First-principles data

- Rb2CuVCl6 (C2/m): r2SCAN+rVV10 ρ 3.40 g/cm^3, formation energy with respect to competing phases 0 meV atom⁻¹, cohesive energy per atom 3.64 eV/atom
- KAuCl2 (I4/mcm): DFT-r2SCAN net spin moment 0.0 μ_B/atom
- Ag4SiO4 (P4_2/n): DFT-HSE06 calculated minimum direct band gap 2.40 eV
- Au2ICl (Cmm2): r2SCAN+rVV10 ΔEf -0.2 eV/atom
- CaSc3O5 (Cmcm): DFT-PBE net spin moment 0.0 μ_B/atom
- HfGeTe4 (Cmc2_1): r2SCAN with spin-orbit coupling VBM spin splitting (r2SCAN) 7 meV, valence-band-edge Rashba constant calculated with r²SCAN 0.28 eV Å, r²SCAN VB-edge uniaxial spin fraction 99 %, overall weight of one spin axis in the VB-edge spin texture with the r2SCAN meta-GGA 98 %, spin splitting at the bottom of the conduction band with the r2SCAN meta-GGA 3 meV
- KZnSb (P6_3/mmc): r2SCAN+rVV10 calculated minimum direct band gap 1.08 eV
- Cd2SnGeAs4 (I-4): DFT-HSE06 calculated band gap Eg 0.4 eV
- LiMoO2 (I4_1/amd): r2SCAN+U net moment per magnetic atom from an unconstrained noncollinear calculation 0.00 Bohr magnetons
- LaYO3 (Cm): DFT-r2SCAN ΔEf -3.7 eV/atom
- Bi2O2S (Pnnm): r2SCAN+D4 ρ 9.03 g/cm^3, formation energy with respect to competing phases -38 meV atom⁻¹
- RhSCl (P-3m1): r2SCAN+rVV10 calculated band gap Eg 0.8 eV
- Y3Ag3Sn2Se8 (R-3m), compare: mixture: DFT (LDA) LDA equilibrium volume 23.09 A^3/atom, energy of formation ΔEf (DFT-LDA) -0.967 eV/atom
- Fe(OH)2 (P-3m1), compare: mixture: DFT-PBEsol volume calculated with the PBEsol functional 7.77 A^3/atom, PBEsol formation enthalpy ΔHf at 0 K -0.924 eV/atom, maximum local magnetic moment (PBEsol) 3.40 Bohr magnetons; vs experiment: formation enthalpy = -1.179 eV/atom (298 K, precipitate); Fe(OH)2 (Cmcm): volume = 7.45 Å³/atom (diffraction)
- LiCa2Si3 (Fmmm): DFT-PBE ΔEf -0.4 eV/atom
- KNbS2 (P6_3/mmc): the Wannier-Mott model (on r2SCAN's masses and permittivity) (remark: by the Wannier-Mott model) calculated electron–hole binding energy counted in the optical gap E_opt 0.05 eV